{"formula": "monoclinic C6H5HgN5S2", "sg": "#15", "xc": "r2SCAN+rVV10", "average volume per atom [Å3/atom]": 13.4, "observed": "volume = 14.20 Å³/atom (298 K, diffraction)"}
{"formula": "monoclinic C5H4CuN2O4", "sg": "#14", "xc": "r2SCAN+rVV10 shifted to the HSE06 gap", "zero-frequency electronic refractive index": 1.68, "electronic contribution to the dielectric constant": 2.83, "index of refraction at 589 nm": 1.71, "birefringence in the long-wavelength limit": 0.247, "Δn(589 nm)": 0.274, "constringence": 34}
{"formula": "monoclinic Tl2Cu(SO4)2·6H2O", "sg": "#14", "xc": "DFT-r2SCAN", "electron density-of-states effective mass [m₀]": 15, "effective density of states in the conduction band at 300 K [cm^-3]": 1.4e+21, "energy of the next same-spin conduction band above the lowest conduction band [eV]": 0.00, "exchange splitting between the conduction band minima of the two spin channels [eV]": 2.79, "m_h* (DOS) [m₀]": 17, "effective valence band density of states (300 K) [cm^-3]": 1.8e+21}
{"formula": "cubic NdCu4Ag", "sg": "#216", "xc": "DFT-r2SCAN", "intraband plasma frequency [eV]": 3.22, "square root of the mean-square Fermi velocity [×10⁵ m/s]": 3.97, "figure of merit ρ_0λ [×10⁻¹⁶ Ω m²]": 21.4}
{"formula": "triclinic C24H20N4O4", "sg": "#2", "xc": "r2SCAN+rVV10", "rigidity modulus [GPa]": 6.6, "Young's modulus [GPa]": 17.5, "Poisson's ratio": 0.33, "mass per unit volume [g/cc]": 1.49, "bulk modulus B [GPa]": 13.9, "A^U": 5.1}
{"formula": "hexagonal Ac3MnAlS7", "sg": "#173", "xc": "DFT-r2SCAN", "absolute local spin moment on Mn including SOC [μB]": 4.30}
{"formula": "CuMnSbO6", "sg": "P42nm", "xc": "r2SCAN+U", "B_0 [GPa]": 213}
{"formula": "La7Pd17P12", "sg": "C2/m", "xc": "DFT-r2SCAN", "La 5d electron count per atom (filled states)": 2.1, "DOS-weighted average of E − E_F over occupied La 5d states [eV]": -3.04, "La 4f electron count per atom (filled states)": 0.2, "DOS-weighted average of E − E_F over occupied La 4f states [eV]": -2.28, "Pd 4d electron count per atom (filled states)": 9.2, "DOS-weighted average of E − E_F over occupied Pd 4d states [eV]": -3.56}
{"formula": "VSn4", "sg": "Im-3m", "xc": "DFT-r2SCAN", "formation enthalpy [eV per atom]": 0.03}
{"formula": "orthorhombic BiCu2O2(AsO4)", "sg": "#62", "xc": "r2SCAN+U", "Bi 6s electron count per atom (filled states)": 1.8, "centre of gravity of the occupied Bi 6s states with respect to the top of the valence band [eV]": -8.05, "Bi 6p electron count per atom (filled states)": 1.3, "centre of gravity of the occupied Bi 6p states with respect to the top of the valence band [eV]": -3.48, "Cu 3d electron count per atom (filled states)": 9.2, "centre of gravity of the occupied Cu 3d states with respect to the top of the valence band [eV]": -3.43}
{"formula": "tetragonal BaHg4", "sg": "#139", "xc": "DFT-r2SCAN", "orbital-resolved DOS at E_F for Ba 5d (eV⁻¹ per Ba atom)": 0.88, "orbital-resolved DOS at E_F for Hg 5d (eV⁻¹ per Hg atom)": 0.008}
{"formula": "hexagonal La5B3O13", "sg": "#176", "xc": "DFT-r2SCAN", "O 2p electron count per atom (filled states)": 4.7, "DOS-weighted average of E − E_F over occupied O 2p states [eV]": -1.99}
{"formula": "tetragonal MgRuTeO6", "sg": "#102", "xc": "DFT-r2SCAN", "valence-band separation E_v1 − E_v2 within the VBM spin channel [eV]": 0.07}
{"formula": "RbReCl6", "sg": "R-3", "xc": "r2SCAN+rVV10", "saturation magnetic polarisation J_s [T]": 0.11, "spin polarisation P(E_F) [%]": 100}
{"formula": "orthorhombic Sr2Ir3Sn5", "sg": "#72", "xc": "DFT-r2SCAN", "electric field gradient (EFG) V_zz at strontium nuclei [×10²¹ V/m²]": 1.99, "asymmetry parameter of the electric field gradient at Sr": 0.02, "Sr quadrupolar coupling magnitude [MHz]": 14.7, "highest-frequency Sr NQR line [MHz]": 2.45}
{"formula": "MgUF5", "sg": "C2/c", "xc": "r2SCAN+U", "effective valence band density of states (300 K) [cm^-3]": 1.6e+21, "valence-band separation E_v1 − E_v2 within the VBM spin channel [eV]": 0.00}